Calculated properties

formula, symmetry, case, functional, remark, result, measured
Eu4Zn7CuGa8, I-42m, -, DFT-PBEsol, not the ground state, theoretical density 7.609 g cm⁻³; average nearest-neighbour interatomic distance 2.619 Å; mean interatomic distance between copper and its 4 nearest neighbouring atoms 2.454 Å; mean interatomic distance between zinc and its 4 nearest neighbouring atoms 2.521 Å, -
Tl2ThLi2S4, C2/m, "antimony-for-sulfur substitution (next to 1 Li), substitution level 1/16", DFT-r2SCAN, -, calculated largest eigenvalue gap in the neighborhood of the Fermi level 1.034 eV; calculated energy gap between occupied and unoccupied states 0.247 eV, -
tetragonal VLaO4, -, "platinum-for-vanadium substitution, with 25% platinum", DSH, -, calculated largest eigenvalue gap in the neighborhood of the Fermi level 3.122 eV; calculated energy gap between occupied and unoccupied states 3.122 eV; net spin magnetisation per cell 1 Bohr magnetons; maximum spin magnetic moment on a single atom 0.431 Bohr magnetons, "VLaO4 (P21/c): optical gap 3.4 eV (roughly, from a Tauc plot that assumes an indirect gap, at room temperature, by diffuse reflectance, on a polycrystal)"
PdTiGe, P31m, "chromium-for-titanium substitution, substitution level 1/9", DFT-r2SCAN, -, substitution energy E_sub 1.5 eV, -
Ra2Sn, Fm-3m, "(111) surface, 9.8 Å film", DFT-HSE06, -, average nearest-neighbour interatomic distance 3.758 Å; vertical distance between the film's topmost and bottommost nuclei 7.603 Å; closest atom–atom distance 3.755 Å, -
PdTi(1 1 0), P4/mmm, thickness t = 3.9 Å, DFT-r2SCAN, -, surface energy 1.9 J/m2, -
RuMgO4, -, "(001)-oriented slab, approximately 10 Å thick, indexed in the ordered unit cell, with S on the outermost O sites", DFT-HSE06, doubtful, calculated band gap 0.7 eV, -
Al3Ga4As7, Imm2, "silicon-for-arsenic substitution (site 4 of 7), substitution level 1/14", DFT-r2SCAN, -, cell length a 3.998 Å; b-axis lattice constant 3.999 Å; lattice parameter c 39.89 Å; avg. dopant–NN distance (4 neighbors) 2.405 Å; ΔV/V (per-atom volumes) -0.144 %, -
ZnSrSb2(1 0 0), I4/mmm, thickness t = 10.9 Å, DFT-r2SCAN, -, calculated band gap 0.0 eV, -
Zn3Hg2Se3Te2(0 1 0), Cm, thickness t = 8.5 Å, N12-SX, -, "calculated direct gap Eg,dir 1.982 eV", -
VNi5P, P4/mmm, -, HSE12, -, calculated band gap 0.0 eV, -
Pd3AuBi2Sb6, R-3, "neutral Bi-on-Au antisite, 48-atom cell", SCAN+rVV10, -, DOS near EF (about ±0.4 eV) 0.400 states/eV per atom, -
Ga3In5Te4Se4, Cm, -, HSE06+D3(BJ), -, "calculated direct gap Eg,dir 0.915 eV; hole effective mass mh* harmonically averaged over directions 0.341 m0", -
CrSbSe(0 0 1), P213, thickness t = 12.6 Å, PET-OMat-S (machine-learned potential), -, surface energy 0.6 J/m2, -
MnCd2SbO6, C2/m, "copper-for-cadmium substitution, substitution level 1/8", AM05, not the ground state, calculated energy gap between occupied and unoccupied states 0.000 eV, -
ZrWSi, Pnma, "(100) surface, 10.4 Å film", r²SCAN+rVV10, doubtful: it includes the strain energy of another functional's geometry, surface energy 3.5 J/m2, -
MnCo2Al, Fm-3m, "(110) surface, 9.9 Å film", BEEF-vdW, -, magnetization M 1.1 μB/atom, -
B2 RuV, Pm-3m, "hafnium-for-vanadium substitution, substitution level 1/16", DFT-PBEsol, -, substitution energy E_sub -0.5 eV, -
TaWMo2, P4/mmm, -, DFT-r2SCAN, -, cell length a 3.186 Å; lattice parameter c 6.382 Å; theoretical density 14.27 g cm⁻³; average nearest-neighbour interatomic distance 2.751 Å; closest atom–atom distance 2.742 Å, -
V2Si2O7, C2/m, -, DFT-PBEsol, -, DOS near EF (about ±0.4 eV) 0.494 states/eV per atom; degree of spin polarisation around EF 100 %; maximum spin magnetic moment on a single atom 1.656 Bohr magnetons, -
Hf2NiC, Cmcm, "(001) surface, 10.1 Å film", DFT-HSE06, -, E_vac − EF 3.7 eV, -
Ga2Ni4TiSc, Amm2, -, SevenNet-0 (machine-learned potential), -, cell volume per atom 14 Å^3/atom, -
In2AuCa, Cmcm, -, HISS+SOC, doubtful, DOS near EF (about ±0.2 eV) 0.262 states/eV per atom, -
Zn2CdSSe2(1 0 0), I-4m2, thickness t = 8.0 Å, DFT-PBEsol, -, "calculated direct gap Eg,dir 1.603 eV", -